DFT results

DFT-PBE run on ordered In0.5Ga0.5Te (I222), -4.5% equibiaxial strain in (001) (remark: doubtful: the gap is so narrow that the bands may be crossed or inverted) finished: computed band gap Eg = 0.04 eV
DFT-PBE run on Ta4C5 (I4/m), -2% equibiaxial strain in (001) finished: perpendicular strain ε⊥ along the (001) normal = 0.830 %
DFT-PBE run on Cu3Au-type Ir3Hf finished: atomic volume = 15.6 Å³ per atom; vs lab value: volume = 15.23 Å³/atom (diffraction)
DFT-PBEsol run on SrBa2Si6N2O12 (P3), at 6 GPa finished: computed minimum direct band gap = 5.141 eV
PET-MAD-S 1.6 (machine-learned potential) run on In7P6As (Cm) finished: θD^el = 274.2 K
DFT (LDA) run on Si6GeSn5 (Cm) finished: atomic volume = 26.7 Å³ per atom
DFT-PBE run on BiAl4As2Sb (R3m) finished: volumetric mass density = 4.448 g/cm3, nearest-neighbor distance averaged over all atoms = 2.554 Å, lattice parameter a = 4.262 Å, c-axis lattice parameter = 41.90 Å, average Bi-site bond length (4 nearest neighbors) = 2.707 Å
DFT-PBE run on NbMoN2 (P-6m2), at 10 GPa finished: lowest zone-centre optic mode frequency (negative when imaginary) = 189.6 1/cm
DFT-r2SCAN run on VTiN2 (Pmm2) finished: lattice parameter a = 2.663 Å, lattice constant b = 2.817 Å, c-axis lattice parameter = 4.877 Å, volumetric mass density = 5.757 g/cm3, nearest-neighbor distance averaged over all atoms = 2.082 Å, shortest V–neighbor distance in the first coordination shell = 2.061 Å
DFT-PBEsol run on cinnabar-type mercury telluride, at 1 GPa finished: computed minimum direct band gap = 0.576 eV; vs lab value: HgTe (F-43m) at ambient pressure: band gap = 0.0 eV (300 K)
RPBE run on CoFe (Fd-3m) (remark: doubtful) finished: net magnetic moment μ = 2.06 μB/atom; vs lab value: CoFe (Pm-3m): saturation moment per atom = 2.42 μB (ordered alloy)
MS2 run on HgCd6SeTe6 (Cm) finished: me* = 0.06 mₑ